| Formula | Space group | Method | Volume per atom [Å³ per atom] | experiment |
|---|---|---|---|---|
| Bi2Pb3S6 | R-3m | r2SCAN+rVV10 | 26.2 | Bi2Pb3S6 (Cmcm): volume = 25.89 Å³/atom (diffraction) |